- SrAgGe (space group #194), no spin: DFT-r2SCAN calculated band gap Eg 0.00 eV
- Rb2LiYBr6 elpasolite: DFT-HSE06 calculated band gap Eg 5.28 eV
- NaLi2Bi (space group #225): DFT-HSE06 calculated band gap Eg 0.84 eV
- NaYbTeBr (space group P4/mmm): r2SCAN+rVV10 calculated band gap Eg 0.09 eV
- Cs4Fe5O10 (space group #82): r2SCAN+U calculated band gap Eg 0.00 eV
- Sc2Hf5O13 (space group P1): DFT-r2SCAN calculated band gap Eg 4.93 eV
- KTaS3 (space group Pna21): DFT-HSE06 calculated band gap Eg 0.78 eV
- Li2BaAs2 (space group #139): DFT-r2SCAN calculated band gap Eg 0.36 eV
- KAlS2 (space group #122): HSEsol calculated band gap Eg 4.80 eV
- PtZnGa (space group #216): DFT-r2SCAN calculated band gap Eg 0.00 eV
- Cs2InGaBr6 (space group #225): DD-r2SCANH with spin-orbit coupling calculated band gap Eg 0.77 eV
- CsAg2Sb (space group #141): DFT-HSE06 calculated band gap Eg 1.39 eV
- KIn2F7 (space group #65): DFT-PBEsol calculated band gap Eg 3.51 eV
- LuU2N3 (space group #139): DFT-r2SCAN calculated band gap Eg 0.00 eV
- ZrIn (space group #123): DFT-r2SCAN calculated band gap Eg 0.00 eV
- bismuth nickelate (BiNiO3) (space group #161): r2SCAN+U calculated band gap Eg 0.00 eV [experiment: BiNiO3 (triclinic distorted perovskite, P-1): band gap = 1.1 eV (powder, soft X-ray emission and absorption)]
- lead selenide (PbSe) (space group #194): DFT-HSE06 calculated band gap Eg 1.62 eV [experiment: PbSe (phase not stated): band gap = 0.27 eV (300 K, direct, at L point)]
- lutetium(III) selenide (Lu2Se3) (space group #62): r2SCAN+rVV10 calculated band gap Eg 0.74 eV
- TlInO2 (space group #166): r2SCANh calculated band gap Eg 1.47 eV
- sodium selenate (Na2SeO4) (space group #227): DFT-HSE06 calculated band gap Eg 5.32 eV
- CsAgAu2Te2 (space group Cccm): r2SCAN+rVV10 calculated band gap Eg 1.37 eV
- RbCu2Br3 (space group #63): HSEsol calculated band gap Eg 3.25 eV
- Bi3O4I (space group #123): DD-r2SCANH with spin-orbit coupling calculated band gap Eg 2.14 eV
- Cu2ZnTiS4 (space group #31): DFT-HSE06 calculated band gap Eg 1.88 eV
- SrPbI2F2 (space group #129): HSE06+D3 calculated band gap Eg 2.95 eV
- tellurium trioxide (TeO3) (space group #74): DFT-HSE06 calculated band gap Eg 2.12 eV [experiment: TeO3 (VF3-type rhombohedral (phase I, beta-TeO3), R-3c): band gap = 3.25 eV (powder)]
- CsSr2Cl5 (space group I-4m2): DFT-HSE06 calculated band gap Eg 4.83 eV
- Zr2PdAu3Zn2 (space group #129): DFT-PBE calculated band gap Eg 0.00 eV
- CsNaTe (space group #129): an optimally tuned hybrid with spin-orbit coupling calculated band gap Eg 3.59 eV
- Ba2AcBiO6 (space group #14): DFT-r2SCAN calculated band gap Eg 2.53 eV
- Cs2BiInI6 (space group Fm-3m): DFT-HSE06 calculated band gap Eg 0.45 eV
- Cd2ClF3 (space group #63): DFT-HSE06 calculated band gap Eg 4.34 eV